Mn2CoGe (F-43m), (001) in-plane biaxial strain of -1% by DFT (LDA) → calculated band gap 0.00 eV
ordered In0.8Al0.2As (Imm2) by DFT (r2SCAN) → calculated band gap 0.48 eV
La2NiSi (R3m) by DFT (LDA) → calculated band gap 0.00 eV
Hg3Zn5S5Se3 (P3m1) by hybrid DFT (HSE06) → calculated band gap 0.76 eV
Ti6InGe (P-6m2) by hybrid DFT (HSE06) → calculated band gap 0.00 eV
AlBP2 (Cm) by hybrid DFT (HSE06) → calculated band gap 1.33 eV
Au2Ag3 (C2/m) by HSE12s → calculated band gap 0.00 eV
IrAgSn4 (P4/mmm) by hybrid DFT (HSE06) → calculated band gap 0.00 eV
ScGaAl2N4 (Pm), -1.5% (100) biaxial strain, out-of-plane dimension fixed by DFT (r2SCAN) → calculated band gap 3.67 eV
ordered Sc0.5Ga0.5N (P-3m1), using the ScAlN2 cell parameters by evGW@r2SCAN → calculated band gap 1.57 eV
ordered In0.8Ga0.2As (I-4), using the In4GaP5 cell parameters by PBEsol0+SOC → calculated band gap 1.72 eV; vs measured: In0.8Ga0.2As (alloy, zinc blende, F-43m): band gap = 0.52 eV (film, 300 K, photoluminescence)
C2BiO3 (C2/m), (100) in-plane biaxial strain of -0.8% by TASK → calculated band gap 3.00 eV
ordered Zr0.5Ti0.5Ge (P2/m) by hybrid DFT (HSE06) → calculated band gap 0.00 eV
AuCrS2 (R-3m), +2% (10-10) biaxial strain, out-of-plane dimension fixed by r2SCAN+rVV10 → calculated band gap 1.12 eV
NaSrHgBi (F-43m) by HSEsol → calculated band gap 0.55 eV
ScNb2Mg (P4/mmm) by HISS → calculated band gap 0.00 eV
Ca2AgAlS4 (I-42m) by v2-sregTM → calculated band gap 2.14 eV
HfTi4S3Se7 (P3m1), using the HfSn4S3Se7 cell parameters by HSEsol → calculated band gap 0.72 eV
Ru2FePd5 (I4/mmm) by hybrid DFT (HSE06) (remark: not the ground state) → calculated band gap 0.00 eV
BaMgAg2V2O8 (P-3) by PBEsol+U → calculated band gap 2.82 eV
BaSr3Ni4Si4 (I4mm), +2.25% biaxial strain in the (100) plane by hybrid DFT (HSE06) → calculated band gap 0.00 eV
LaBiAl2O6 (R3), (0001) in-plane biaxial strain of +1% by DFT (PBEsol) → calculated band gap 3.12 eV
FeCuC5N6O (I4mm), (001) in-plane biaxial strain of +2.4% by DSH → calculated band gap 6.47 eV
Au5AgGa (P4/mmm) by HISS+SOC → calculated band gap 0.00 eV